Relaxed structures from a DFT study of Cr on C's site in Si2CN4 (Aea2)

They can include metastable forms and reference structures, such as a clean host or a free molecule. Learned potentials proposed many of the starting structures, and made any amorphous part.

A periodic cell (C11CrN48Si24, charge +1, atomic moments summing to 0.9 μB), relaxed in r2SCAN with forces of up to 0.20 eV/Å left:
84
Lattice="10.9346 0 0 5.4673 -6.963 -7.2743 5.4673 6.963 -7.2743" pbc="T T T"
C 16.415 -0.021 -14.335
N 13.418 1.195 -11.961
N 13.871 -1.17 -11.858
C 13.646 0.013 -11.933
N 18.983 1.16 -11.868
C 19.078 -0.041 -11.841
N 19.155 -1.246 -11.741
Si 7.57 -4.209 -9.657
Si 13.137 -4.147 -9.704
Si 10.369 -2.877 -9.69
Si 15.816 -2.778 -9.709
Si 11.455 2.76 -9.717
Si 16.919 2.812 -9.717
Si 8.757 4.084 -9.71
Si 14.156 4.115 -9.726
C 10.897 -0.065 -9.458
N 11.148 1.114 -9.495
N 10.643 -1.243 -9.362
N 16.23 -1.183 -9.404
C 16.451 0 -9.444
N 16.692 1.177 -9.412
N 11.604 -3.843 -8.963
N 14.308 -3.125 -8.95
N 15.644 3.692 -8.975
N 17.007 -3.766 -8.926
N 8.865 -3.348 -8.937
N 12.946 3.169 -8.949
N 7.47 3.277 -8.942
N 10.228 3.693 -8.938
N 16.396 5.829 -7.58
Si 11.458 -4.17 -7.275
Si 8.736 -2.803 -7.295
Si 14.121 -2.739 -7.279
Si 7.653 2.86 -7.273
Si 13.159 2.857 -7.268
Si 10.414 4.117 -7.277
Si 15.87 4.184 -7.34
Si 5.942 -3.94 -7.209
N 8.395 -1.156 -7.184
C 8.187 0.032 -7.14
N 7.976 1.218 -7.057
N 10.81 5.746 -7.105
N 11.073 -5.786 -6.971
N 13.613 -1.149 -7.035
C 13.627 0.058 -7.034
N 13.633 1.264 -6.965
N 5.521 -5.572 -6.778
N 12.977 -3.799 -6.533
N 7.472 -3.663 -6.511
N 10.239 -3.179 -6.541
N 15.662 -2.97 -6.515
N 11.632 3.164 -6.51
N 6.15 3.277 -6.523
N 8.894 3.794 -6.525
N 14.354 3.895 -6.532
Si 13.124 -4.181 -4.864
Si 7.626 -4.126 -4.865
Si 10.385 -2.849 -4.86
Si 5.99 2.864 -4.861
Si 8.733 4.161 -4.851
Si 4.902 -2.751 -4.812
Si 11.444 2.783 -4.845
Si 14.166 4.135 -4.823
N 10.765 -1.225 -4.553
C 5.448 0.042 -4.583
C 10.881 -0.027 -4.616
N 5.628 1.231 -4.644
N 10.995 1.175 -4.582
N 5.259 -1.144 -4.451
N 6.119 -3.762 -4.106
N 11.604 -3.821 -4.119
N 3.39 -3.189 -4.104
N 8.866 -3.2 -4.118
N 12.986 3.051 -4.076
N 7.504 3.201 -4.102
N 4.759 3.797 -4.099
N 10.247 3.788 -4.1
N 3.101 -1.151 -2.238
N 8.323 -1.206 -2.217
C 8.222 -0.005 -2.228
N 8.168 1.206 -2.174
C 2.595 -0.091 -2.109
N 1.973 0.986 -1.903
Cr 11.243 0.405 -0.783

A periodic cell (C11CrN48Si24, charge +1, atomic moments summing to 0.9 μB), relaxed in r2SCAN with forces of up to 0.18 eV/Å left:
84
Lattice="10.9346 0 0 5.4673 -6.963 -7.2743 5.4673 6.963 -7.2743" pbc="T T T"
C 16.351 0.032 -14.304
Cr 10.696 -0.24 -13.223
N 19.924 -0.939 -12.257
C 19.273 0.112 -12.033
N 13.77 -1.196 -11.851
C 13.658 0.007 -11.847
N 13.503 1.203 -11.779
N 18.76 1.16 -11.826
Si 13.139 -4.167 -9.699
Si 7.685 -4.104 -9.735
Si 15.878 -2.862 -9.691
Si 10.416 -2.818 -9.706
Si 11.423 2.849 -9.718
Si 16.931 2.775 -9.742
Si 14.181 4.134 -9.705
Si 8.695 4.166 -9.718
N 10.782 -1.179 -9.504
C 16.471 -0.064 -9.502
C 10.9 0.023 -9.496
N 16.642 1.127 -9.549
N 11.004 1.224 -9.475
N 16.325 -1.259 -9.408
N 11.622 -3.785 -8.954
N 8.891 -3.151 -8.957
N 14.352 -3.185 -8.958
N 7.492 3.178 -8.967
N 12.94 3.182 -8.974
N 15.672 3.649 -8.98
N 10.216 3.829 -8.966
N 17.08 -3.885 -8.947
Si 11.44 -4.128 -7.277
Si 8.716 -2.816 -7.277
Si 14.184 -2.806 -7.291
Si 7.703 2.775 -7.302
Si 13.098 2.805 -7.306
Si 15.89 3.942 -7.323
Si 10.376 4.178 -7.288
Si 5.983 -4.163 -7.244
C 8.223 -0.022 -7.061
C 13.608 -0.011 -7.065
N 8.212 1.183 -7.09
N 13.478 1.187 -7.056
N 11.01 -5.733 -6.987
N 8.238 -1.226 -6.977
N 13.728 -1.209 -7.015
N 5.494 5.552 -7.031
N 10.761 5.796 -6.997
N 5.508 -5.71 -6.579
N 15.714 -3.117 -6.559
N 14.361 3.734 -6.559
N 7.525 -3.839 -6.539
N 12.981 -3.814 -6.544
N 10.248 -3.114 -6.539
N 6.159 2.998 -6.539
N 11.606 3.21 -6.546
N 8.861 3.808 -6.537
Si 13.069 -4.092 -4.866
Si 4.905 -2.819 -4.868
Si 10.369 -2.733 -4.862
Si 11.493 2.893 -4.863
Si 8.721 4.142 -4.854
Si 14.286 4.191 -4.916
Si 7.661 -4.137 -4.847
Si 6.025 2.751 -4.836
N 10.711 -1.098 -4.6
C 11.006 0.072 -4.605
N 11.316 1.24 -4.554
N 5.194 -1.197 -4.547
C 5.425 -0.018 -4.542
N 5.646 1.164 -4.462
N 6.135 -3.769 -4.12
N 11.583 -3.721 -4.118
N 3.404 -3.236 -4.112
N 8.858 -3.128 -4.119
N 7.526 3.153 -4.104
N 12.974 3.439 -4.102
N 4.819 3.787 -4.125
N 10.234 3.786 -4.104
N 2.686 1.239 -2.397
C 2.748 0.034 -2.336
N 2.823 -1.168 -2.244
N 8.434 -1.204 -2.068
C 8.238 -0.015 -2.145
N 8.05 1.176 -2.149

A periodic cell (C11CrN48Si24, charge +1, atomic moments summing to 0.9 μB), relaxed in r2SCAN with forces of up to 0.28 eV/Å left:
84
Lattice="10.9346 0 0 5.4673 -6.963 -7.2743 5.4673 6.963 -7.2743" pbc="T T T"
C 16.445 -0.043 -14.289
N 19.289 1.045 -12.497
C 19.241 -0.121 -12.058
N 13.43 1.107 -12.006
C 13.61 -0.085 -11.94
N 13.771 -1.279 -11.825
N 19.223 -1.266 -11.713
N 17.175 3.006 -11.399
Si 14.218 4.127 -9.777
Si 10.472 -2.838 -9.67
Si 15.897 -2.775 -9.733
Si 11.496 2.821 -9.709
Si 16.937 2.824 -9.682
Si 8.741 4.113 -9.699
Si 7.699 -4.169 -9.633
Si 13.223 -4.202 -9.628
N 16.201 -1.129 -9.555
C 11.044 -0.029 -9.456
C 16.335 0.061 -9.458
N 11.199 1.169 -9.487
N 10.894 -1.226 -9.376
N 16.458 1.254 -9.309
N 11.668 -3.882 -8.956
N 15.727 3.885 -8.966
N 17.144 -3.647 -8.934
N 8.95 -3.189 -8.937
N 14.405 -3.149 -8.94
N 7.515 3.166 -8.941
N 12.994 3.259 -8.936
N 10.251 3.739 -8.943
Si 11.519 -4.195 -7.273
Si 6.024 -3.887 -7.257
Si 8.812 -2.775 -7.27
Si 14.207 -2.722 -7.277
Si 13.14 2.833 -7.269
Si 7.635 2.85 -7.257
Si 10.412 4.096 -7.263
Si 15.795 4.248 -7.268
N 15.504 5.956 -7.171
Cr 14.999 -6.395 -7.135
C 13.601 0.026 -7.1
N 13.558 1.223 -7.108
N 5.371 -5.451 -7.046
N 13.621 -1.178 -7.042
N 8.517 -1.128 -7.018
C 8.185 0.034 -7.019
N 7.842 1.192 -6.967
N 10.791 5.73 -7.028
N 11.189 -5.818 -6.939
N 13.052 -3.791 -6.564
N 7.554 -3.697 -6.519
N 10.316 -3.212 -6.535
N 15.763 -2.887 -6.514
N 11.627 3.13 -6.506
N 6.166 3.39 -6.495
N 8.908 3.735 -6.508
N 14.358 3.723 -6.452
Si 7.692 -4.194 -4.882
Si 13.233 -4.237 -4.921
Si 10.496 -2.926 -4.855
Si 6.015 2.836 -4.853
Si 4.964 -2.746 -4.8
N 5.543 1.217 -4.761
Si 11.484 2.724 -4.834
Si 14.203 4.043 -4.783
Si 8.746 4.071 -4.828
C 10.992 -0.112 -4.592
C 5.391 0.036 -4.577
N 11.082 1.094 -4.607
N 10.892 -1.315 -4.512
N 5.222 -1.139 -4.338
N 6.201 -3.753 -4.111
N 3.47 -3.293 -4.089
N 8.975 -3.319 -4.122
N 7.567 3.026 -4.06
N 13.003 3.062 -4.057
N 10.275 3.724 -4.101
N 4.816 3.793 -4.068
N 8.285 -1.157 -2.559
N 2.896 -1.216 -2.218
C 8.276 -0.028 -2.182
C 2.707 -0.026 -2.143
N 2.512 1.161 -2.015
N 8.304 1.136 -1.709

A periodic cell (C11CrN48Si24, charge +1, net moment 1 μB), relaxed in HSE06 with forces of up to 0.19 eV/Å left:
84
Lattice="10.9346 0 0 5.4673 -6.963 -7.2743 5.4673 6.963 -7.2743" pbc="T T T"
C 16.341 0.044 -14.306
N 19.712 -0.976 -12.64
C 19.273 0.106 -12.203
N 13.8 -1.147 -11.857
N 18.892 1.173 -11.867
C 13.699 0.049 -11.81
N 13.606 1.247 -11.703
Si 7.69 -4.093 -9.73
Si 13.1 -4.13 -9.683
Si 15.868 -2.875 -9.673
Si 10.384 -2.755 -9.686
Si 16.976 2.728 -9.726
Si 11.445 2.889 -9.681
Si 8.693 4.181 -9.675
N 16.756 1.07 -9.558
Si 14.261 4.19 -9.604
N 10.653 -1.102 -9.463
C 16.465 -0.088 -9.48
N 16.193 -1.249 -9.362
C 10.902 0.074 -9.449
N 11.135 1.249 -9.394
N 17.1 -3.846 -8.945
N 11.613 -3.711 -8.926
N 14.369 -3.283 -8.912
N 8.89 -3.17 -8.918
N 7.514 3.157 -8.925
N 12.942 3.328 -8.927
N 15.706 3.557 -8.939
N 10.219 3.845 -8.934
Si 5.931 -4.237 -7.266
Si 11.418 -4.099 -7.252
Si 14.198 -2.836 -7.257
Si 7.747 2.719 -7.263
Si 13.1 2.796 -7.297
Si 15.954 3.815 -7.276
Si 10.376 4.19 -7.256
Si 8.663 -2.867 -7.238
N 13.375 1.142 -7.198
N 16.092 -5.802 -7.149
C 13.599 -0.033 -7.138
N 8.296 1.129 -7.096
N 5.601 5.45 -7.125
Cr 15.436 6.611 -7.126
N 11.054 -5.734 -7.05
N 13.808 -1.21 -7.047
C 8.239 -0.071 -7.041
N 10.716 5.82 -6.965
N 8.189 -1.267 -6.94
N 7.479 -3.914 -6.501
N 12.954 -3.783 -6.511
N 15.714 -3.173 -6.508
N 10.2 -3.148 -6.479
N 6.198 2.875 -6.487
N 11.628 3.245 -6.521
N 14.419 3.598 -6.529
N 8.872 3.786 -6.5
Si 14.274 4.217 -4.946
Si 7.675 -4.119 -4.788
Si 13.103 -4.085 -4.839
Si 4.924 -2.807 -4.841
Si 10.382 -2.722 -4.818
Si 5.998 2.757 -4.781
Si 11.495 2.918 -4.843
Si 8.711 4.179 -4.832
N 5.278 -1.177 -4.571
N 10.787 -1.093 -4.594
C 11.037 0.083 -4.603
N 11.3 1.255 -4.561
C 5.434 0.005 -4.479
N 5.588 1.188 -4.32
N 6.14 -3.765 -4.084
N 11.599 -3.742 -4.093
N 3.41 -3.182 -4.079
N 7.509 3.186 -4.071
N 12.976 3.463 -4.09
N 4.8 3.846 -4.109
N 10.224 3.794 -4.084
N 8.846 -3.012 -4.043
N 2.647 1.232 -2.408
C 2.726 0.039 -2.305
N 2.814 -1.155 -2.184
N 7.902 1.109 -2.232
C 8.337 0.037 -1.993
N 8.835 -1.056 -1.638

A periodic cell (C11CrN48Si24, net moment 2 μB), relaxed in HSE06 with forces of up to 0.27 eV/Å left:
84
Lattice="10.9346 0 0 5.4673 -6.963 -7.2743 5.4673 6.963 -7.2743" pbc="T T T"
C 16.364 0.025 -14.317
Cr 10.41 -0.179 -13.555
N 19.81 -0.996 -12.239
C 19.221 0.067 -12.007
C 13.678 0.017 -11.864
N 13.843 -1.171 -11.838
N 18.752 1.139 -11.824
N 13.511 1.205 -11.828
Si 13.156 -4.16 -9.694
Si 7.686 -4.101 -9.719
Si 10.428 -2.826 -9.707
Si 15.884 -2.848 -9.69
Si 11.427 2.84 -9.717
Si 16.93 2.791 -9.726
Si 14.19 4.127 -9.694
Si 8.695 4.16 -9.705
N 10.791 -1.183 -9.503
C 10.917 0.011 -9.512
C 16.451 -0.04 -9.513
N 16.641 1.14 -9.547
N 11.03 1.205 -9.491
N 16.28 -1.225 -9.441
N 12.938 3.188 -8.966
N 15.67 3.648 -8.962
N 10.213 3.807 -8.953
N 11.642 -3.779 -8.944
N 17.103 -3.816 -8.942
N 8.913 -3.167 -8.948
N 14.368 -3.191 -8.944
N 7.491 3.181 -8.949
Si 11.46 -4.132 -7.271
Si 8.729 -2.822 -7.272
Si 14.189 -2.796 -7.279
Si 7.705 2.768 -7.284
Si 13.112 2.811 -7.299
Si 15.934 3.962 -7.294
Si 10.38 4.168 -7.279
Si 5.956 -4.119 -7.237
C 8.288 -0.012 -7.08
C 13.559 -0.017 -7.081
N 8.28 1.186 -7.116
N 13.443 1.175 -7.074
N 11.035 -5.747 -7.006
N 8.311 -1.208 -7.002
N 13.652 -1.211 -7.042
N 5.623 5.486 -7.009
N 10.763 5.797 -7.022
N 5.332 -5.596 -6.728
N 7.517 -3.799 -6.536
N 12.996 -3.821 -6.529
N 10.258 -3.138 -6.527
N 15.73 -2.996 -6.548
N 6.157 2.907 -6.532
N 11.617 3.217 -6.532
N 14.379 3.703 -6.544
N 8.867 3.806 -6.525
Si 7.658 -4.134 -4.857
Si 13.087 -4.117 -4.852
Si 10.374 -2.751 -4.852
Si 11.496 2.884 -4.852
Si 14.288 4.175 -4.907
Si 4.912 -2.799 -4.85
Si 6.034 2.741 -4.828
Si 8.726 4.16 -4.846
N 10.707 -1.106 -4.605
C 10.99 0.06 -4.609
N 11.286 1.225 -4.57
C 5.45 -0.02 -4.459
N 5.184 -1.185 -4.448
N 5.71 1.147 -4.393
N 6.145 -3.755 -4.112
N 11.601 -3.719 -4.107
N 3.413 -3.243 -4.097
N 8.866 -3.143 -4.108
N 7.53 3.177 -4.093
N 12.978 3.403 -4.093
N 4.812 3.746 -4.109
N 10.238 3.778 -4.098
N 2.643 1.224 -2.351
C 2.729 0.027 -2.304
N 2.831 -1.168 -2.241
C 8.241 -0.014 -2.164
N 8.061 1.171 -2.173
N 8.423 -1.199 -2.095

A periodic cell (C11CrN48Si24, charge -1, net moment 1 μB), relaxed in HSE06 with forces of up to 0.14 eV/Å left:
84
Lattice="10.9346 0 0 5.4673 -6.963 -7.2743 5.4673 6.963 -7.2743" pbc="T T T"
C 16.372 0.019 -14.335
Cr 10.309 -0.063 -13.377
C 19.463 0.148 -12.292
N 19.833 -1.066 -12.078
C 13.687 0.035 -11.873
N 13.856 -1.154 -11.839
N 18.706 1.048 -11.841
N 13.518 1.221 -11.847
Si 13.158 -4.165 -9.696
Si 7.685 -4.116 -9.698
Si 15.892 -2.864 -9.675
Si 10.429 -2.834 -9.708
Si 11.432 2.837 -9.72
Si 16.928 2.767 -9.721
Si 8.695 4.134 -9.724
Si 14.187 4.11 -9.705
N 10.822 -1.196 -9.49
C 16.454 -0.056 -9.468
C 10.929 -0.001 -9.532
N 11.041 1.194 -9.537
N 16.283 -1.242 -9.427
N 16.619 1.129 -9.447
N 12.937 3.177 -8.953
N 15.661 3.64 -8.969
N 11.648 -3.786 -8.946
N 17.1 -3.84 -8.916
N 8.917 -3.172 -8.939
N 14.372 -3.207 -8.94
N 7.485 3.186 -8.946
N 10.207 3.784 -8.949
Si 11.478 -4.139 -7.272
Si 8.773 -2.787 -7.271
Si 14.187 -2.82 -7.272
Si 7.676 2.83 -7.275
Si 13.086 2.793 -7.281
Si 15.845 4.024 -7.299
Si 10.381 4.165 -7.28
Si 5.986 -4.107 -7.194
N 13.662 -1.229 -7.064
C 8.291 0.039 -7.062
C 13.515 -0.042 -7.091
N 13.339 1.14 -7.077
N 16.169 5.636 -7.092
N 11.019 -5.752 -7.044
N 8.445 -1.147 -7.046
N 8.153 1.228 -7.028
N 10.784 5.788 -7.038
N 5.514 -5.548 -6.507
N 13.004 -3.838 -6.531
N 7.541 -3.709 -6.522
N 10.286 -3.142 -6.519
N 15.733 -2.983 -6.549
N 6.152 3.076 -6.529
N 11.591 3.201 -6.52
N 14.346 3.646 -6.508
N 8.867 3.836 -6.521
Si 13.118 -4.251 -4.857
Si 7.663 -4.113 -4.863
Si 14.276 4.195 -4.875
Si 4.897 -2.802 -4.846
Si 10.417 -2.792 -4.837
Si 6.029 2.774 -4.846
Si 11.489 2.868 -4.837
Si 8.731 4.172 -4.837
N 10.763 -1.146 -4.581
C 10.99 0.032 -4.595
N 5.76 1.134 -4.558
N 11.223 1.211 -4.566
C 5.445 -0.02 -4.532
N 5.129 -1.172 -4.443
N 11.621 -3.777 -4.105
N 6.168 -3.704 -4.096
N 3.413 -3.279 -4.102
N 8.891 -3.158 -4.112
N 7.529 3.188 -4.093
N 12.971 3.346 -4.076
N 4.798 3.693 -4.082
N 10.235 3.775 -4.085
C 2.736 0.008 -2.281
N 2.636 1.205 -2.294
N 2.853 -1.187 -2.243
N 8.374 -1.213 -2.17
C 8.218 -0.026 -2.198
N 8.052 1.163 -2.186

A periodic cell (C11CrN48Si24, charge -2, net moment 2 μB), relaxed in HSE06 with forces of up to 0.18 eV/Å left:
84
Lattice="10.9346 0 0 5.4673 -6.963 -7.2743 5.4673 6.963 -7.2743" pbc="T T T"
C 16.364 0.02 -14.346
Cr 10.288 -0.029 -13.365
C 19.568 0.195 -12.294
N 19.728 -1.1 -12.12
C 13.69 0.056 -11.874
N 13.517 1.242 -11.864
N 13.878 -1.129 -11.815
N 18.679 1.001 -11.794
Si 7.68 -4.118 -9.702
Si 13.161 -4.146 -9.693
Si 10.423 -2.845 -9.728
Si 15.891 -2.837 -9.677
Si 11.426 2.837 -9.721
Si 16.912 2.789 -9.704
Si 8.681 4.126 -9.723
Si 14.188 4.124 -9.68
C 10.924 -0.005 -9.56
N 10.82 -1.201 -9.524
C 16.424 -0.023 -9.457
N 11.041 1.191 -9.547
N 16.275 -1.212 -9.444
N 16.551 1.164 -9.389
N 12.932 3.175 -8.952
N 11.65 -3.775 -8.94
N 17.106 -3.795 -8.924
N 8.921 -3.179 -8.939
N 14.373 -3.19 -8.933
N 7.479 3.18 -8.936
N 15.668 3.691 -8.948
N 10.199 3.781 -8.946
Si 11.479 -4.141 -7.265
Si 8.772 -2.784 -7.274
Si 14.171 -2.83 -7.255
Si 7.682 2.822 -7.268
Si 13.087 2.789 -7.278
Si 10.374 4.166 -7.277
Si 5.971 -4.089 -7.204
Si 15.875 4.042 -7.25
N 10.98 -5.748 -7.063
N 13.591 -1.251 -7.052
N 8.449 -1.139 -7.065
C 13.476 -0.059 -7.093
C 8.349 0.053 -7.085
N 13.32 1.125 -7.092
N 8.278 1.248 -7.054
N 10.793 5.788 -7.055
N 5.407 5.577 -6.961
N 5.52 -5.544 -6.61
N 13.001 -3.866 -6.52
N 7.528 -3.673 -6.518
N 10.283 -3.143 -6.513
N 15.725 -2.949 -6.544
N 6.147 2.968 -6.531
N 11.584 3.197 -6.519
N 14.348 3.618 -6.512
N 8.856 3.857 -6.514
Si 7.65 -4.091 -4.866
Si 14.254 4.217 -4.891
Si 13.118 -4.322 -4.834
Si 4.872 -2.798 -4.84
Si 10.414 -2.802 -4.825
Si 6.032 2.751 -4.839
Si 11.485 2.865 -4.833
Si 8.728 4.195 -4.831
N 10.757 -1.153 -4.575
C 10.965 0.029 -4.593
N 11.175 1.211 -4.57
C 5.458 -0.029 -4.485
N 5.853 1.102 -4.484
N 5.069 -1.161 -4.419
N 11.614 -3.784 -4.094
N 6.158 -3.685 -4.093
N 3.399 -3.286 -4.097
N 8.882 -3.147 -4.094
N 7.524 3.216 -4.087
N 12.974 3.295 -4.084
N 4.779 3.654 -4.088
N 10.234 3.786 -4.086
C 2.714 0.001 -2.26
N 2.621 1.199 -2.259
N 2.832 -1.194 -2.245
C 8.214 -0.01 -2.188
N 8.072 1.182 -2.197
N 8.339 -1.202 -2.146

A periodic cell (C11CrN48Si24, charge -3, net moment 1 μB), relaxed in HSE06 with forces of up to 0.49 eV/Å left:
84
Lattice="10.9346 0 0 5.4673 -6.963 -7.2743 5.4673 6.963 -7.2743" pbc="T T T"
Cr 12.134 -0.036 -14.329
C 16.425 -0.04 -14.313
C 13.309 0.01 -12.563
N 13.732 -1.1 -12.006
N 13.513 1.176 -11.987
N 19.288 -1.169 -11.851
C 19.152 0.024 -11.879
N 19.004 1.216 -11.845
Si 7.651 -4.222 -9.652
Si 13.134 -4.142 -9.71
Si 10.399 -2.836 -9.701
Si 15.829 -2.781 -9.718
Si 11.427 2.824 -9.708
Si 16.925 2.831 -9.696
Si 14.178 4.121 -9.703
Si 8.677 4.319 -9.627
N 10.813 -1.204 -9.486
C 10.957 -0.013 -9.493
C 16.347 0.025 -9.487
N 16.623 1.187 -9.488
N 16.092 -1.141 -9.413
N 11.089 1.178 -9.432
N 17.075 -3.665 -8.957
N 8.887 -3.161 -8.96
N 11.62 -3.803 -8.936
N 14.332 -3.181 -8.936
N 7.482 3.206 -8.947
N 12.935 3.201 -8.936
N 15.66 3.71 -8.938
N 10.212 3.774 -8.947
Si 11.471 -4.18 -7.26
Si 5.977 -4.059 -7.277
Si 8.752 -2.802 -7.287
Si 14.167 -2.798 -7.268
Si 7.638 2.809 -7.285
Si 13.12 2.849 -7.263
Si 10.363 4.119 -7.277
Si 15.921 4.094 -7.258
N 13.688 -1.177 -7.061
C 8.338 0.021 -7.107
C 13.615 0.02 -7.07
N 8.083 1.186 -7.132
N 5.736 5.546 -7.068
N 11.171 -5.822 -7.021
N 5.654 -5.664 -7.029
N 8.629 -1.137 -7.038
N 13.533 1.216 -7.031
N 10.793 5.739 -7.004
N 12.974 -3.782 -6.502
N 7.463 -3.584 -6.516
N 10.239 -3.241 -6.513
N 15.676 -3.07 -6.513
N 6.094 2.951 -6.514
N 11.6 3.167 -6.509
N 8.867 3.738 -6.53
N 14.349 3.807 -6.519
Si 7.644 -4.201 -4.895
Si 8.649 4.287 -4.885
Si 13.146 -4.106 -4.813
Si 4.908 -2.79 -4.824
Si 10.372 -2.834 -4.846
Si 5.996 2.786 -4.816
Si 11.422 2.845 -4.821
Si 14.176 4.143 -4.835
N 5.333 -1.171 -4.584
N 10.759 -1.187 -4.639
C 10.899 0.006 -4.628
N 11.024 1.2 -4.59
C 5.481 0.01 -4.495
N 5.664 1.189 -4.365
N 6.124 -3.771 -4.097
N 11.612 -3.77 -4.095
N 8.859 -3.18 -4.103
N 3.386 -3.097 -4.062
N 7.5 3.208 -4.093
N 12.951 3.179 -4.084
N 4.762 3.773 -4.103
N 10.193 3.838 -4.118
N 8.376 -1.192 -2.168
C 8.221 -0.003 -2.202
N 8.057 1.185 -2.203
N 2.553 1.178 -2.09
N 2.944 -1.085 -1.986
C 2.382 0.008 -1.529

A periodic cell (C11CrN48Si24, charge -4, net moment 2 μB), relaxed in HSE06 with forces of up to 0.10 eV/Å left:
84
Lattice="10.9346 0 0 5.4673 -6.963 -7.2743 5.4673 6.963 -7.2743" pbc="T T T"
Cr 20.622 0.034 -14.27
C 16.38 0.052 -14.332
C 19.427 -0.025 -12.535
N 19.242 -1.201 -11.944
C 13.665 0.008 -11.88
N 18.979 1.066 -11.936
N 13.83 -1.182 -11.846
N 13.525 1.2 -11.842
Si 7.689 -4.11 -9.703
Si 10.441 -2.815 -9.724
Si 15.889 -2.822 -9.695
Si 16.973 2.794 -9.713
Si 11.479 2.856 -9.719
Si 8.739 4.145 -9.724
Si 13.197 -4.305 -9.628
Si 14.228 4.244 -9.643
N 10.783 -1.162 -9.465
N 16.16 -1.168 -9.497
C 10.91 0.029 -9.534
C 16.459 -0.011 -9.479
N 11.047 1.221 -9.531
N 16.728 1.15 -9.385
N 11.662 -3.745 -8.95
N 14.393 -3.19 -8.952
N 12.984 3.169 -8.967
N 15.728 3.666 -8.958
N 17.151 -3.694 -8.938
N 8.941 -3.19 -8.94
N 7.541 3.198 -8.94
N 10.252 3.807 -8.944
Si 11.518 -4.109 -7.285
Si 8.761 -2.834 -7.266
Si 14.239 -2.814 -7.283
Si 7.71 2.813 -7.274
Si 13.115 2.8 -7.297
Si 15.908 4.095 -7.265
Si 10.403 4.189 -7.27
Si 5.941 -4.128 -7.243
N 13.738 -1.202 -7.099
C 8.305 0.006 -7.09
C 13.487 -0.037 -7.122
N 13.181 1.12 -7.101
N 8.255 1.204 -7.095
N 11.046 -5.722 -7.017
N 8.37 -1.191 -7.037
N 10.718 5.831 -7.047
N 5.253 -5.534 -6.913
N 5.311 5.632 -6.894
N 7.536 -3.775 -6.525
N 13.018 -3.764 -6.529
N 10.287 -3.151 -6.515
N 15.789 -2.897 -6.541
N 6.197 3.025 -6.528
N 11.627 3.248 -6.517
N 14.41 3.544 -6.519
N 8.899 3.809 -6.505
Si 13.213 -4.31 -4.877
Si 14.231 4.199 -4.913
Si 7.698 -4.112 -4.848
Si 4.935 -2.778 -4.843
Si 10.45 -2.836 -4.822
Si 6.041 2.796 -4.836
Si 11.503 2.845 -4.846
Si 8.728 4.135 -4.815
N 10.862 -1.19 -4.601
C 10.966 0.006 -4.634
N 5.652 1.17 -4.555
N 11.083 1.201 -4.642
C 5.453 -0.004 -4.485
N 5.216 -1.174 -4.366
N 11.675 -3.823 -4.116
N 6.186 -3.724 -4.108
N 3.443 -3.229 -4.102
N 8.925 -3.157 -4.085
N 7.555 3.13 -4.064
N 13.021 3.159 -4.11
N 4.809 3.753 -4.102
N 10.265 3.788 -4.101
N 2.889 -1.177 -2.23
C 2.721 0.011 -2.209
N 2.567 1.2 -2.16
N 8.381 -1.159 -2.095
N 7.973 1.097 -2.008
C 8.538 0.011 -1.499

A periodic cell (C11CrN48Si24, charge -4), relaxed in HSE06 with forces of up to 0.14 eV/Å left:
84
Lattice="10.9346 0 0 5.4673 -6.963 -7.2743 5.4673 6.963 -7.2743" pbc="T T T"
C 16.423 -0.05 -14.323
Cr 12.103 -0.028 -14.296
C 13.328 0.023 -12.653
N 13.744 -1.081 -12.022
N 13.563 1.19 -12.032
C 19.147 0.015 -11.877
N 19.275 -1.18 -11.847
N 19.001 1.208 -11.841
Si 13.133 -4.137 -9.719
Si 10.395 -2.839 -9.707
Si 15.826 -2.785 -9.72
Si 11.432 2.825 -9.723
Si 16.917 2.833 -9.7
Si 14.179 4.12 -9.707
Si 7.653 -4.251 -9.628
Si 8.667 4.344 -9.609
N 10.831 -1.209 -9.502
C 10.976 -0.018 -9.515
C 16.338 0.025 -9.49
N 11.113 1.171 -9.453
N 16.613 1.187 -9.491
N 16.086 -1.14 -9.411
N 17.072 -3.656 -8.965
N 8.883 -3.137 -8.969
N 7.473 3.199 -8.957
N 10.21 3.755 -8.956
N 11.618 -3.804 -8.938
N 14.326 -3.181 -8.937
N 12.931 3.208 -8.936
N 15.651 3.702 -8.936
Si 11.469 -4.191 -7.263
Si 5.978 -4.051 -7.278
Si 8.756 -2.794 -7.295
Si 14.163 -2.801 -7.269
Si 7.639 2.814 -7.294
Si 13.112 2.849 -7.264
Si 10.351 4.112 -7.289
Si 15.926 4.097 -7.25
N 8.104 1.191 -7.152
N 13.645 -1.186 -7.073
C 8.369 0.03 -7.118
C 13.586 0.012 -7.084
N 11.18 -5.834 -7.026
N 5.648 -5.626 -6.97
N 8.682 -1.122 -7.041
N 13.515 1.209 -7.047
N 5.719 5.528 -7.025
N 10.819 5.725 -7.02
N 12.973 -3.792 -6.503
N 7.454 -3.527 -6.518
N 10.242 -3.25 -6.518
N 15.673 -3.034 -6.518
N 6.093 2.915 -6.524
N 11.593 3.165 -6.51
N 8.867 3.729 -6.527
N 14.343 3.789 -6.515
Si 7.652 -4.211 -4.919
Si 8.648 4.316 -4.89
Si 13.15 -4.107 -4.811
Si 4.902 -2.787 -4.826
Si 10.367 -2.842 -4.849
Si 5.999 2.784 -4.824
Si 11.423 2.843 -4.818
Si 14.171 4.126 -4.833
N 5.326 -1.165 -4.573
N 10.772 -1.195 -4.644
C 10.903 -0.001 -4.631
N 11.018 1.194 -4.597
C 5.483 0.014 -4.478
N 5.676 1.19 -4.341
N 6.127 -3.764 -4.108
N 11.61 -3.774 -4.101
N 8.854 -3.167 -4.107
N 3.381 -3.092 -4.057
N 7.499 3.217 -4.1
N 12.952 3.16 -4.077
N 4.76 3.762 -4.106
N 10.194 3.832 -4.12
N 8.37 -1.189 -2.172
C 8.221 0 -2.205
N 8.06 1.189 -2.207
N 2.561 1.181 -2.001
N 2.937 -1.084 -1.933
C 2.385 0.006 -1.384
